First-principles data

HSE06 gives CsPbSb in P3m1, trigonal a volume of 43.5 Å³ per atom.
As measured, unstrained Ga2Se2Te (I41md) has a volume of 28.26 Å³/atom (diffraction). rVV10 predicts that Ga₂Se₂Te in R3̄m, rhombohedral (+0.5% (0001) biaxial strain) has a volume of 24.9 Å³ per atom.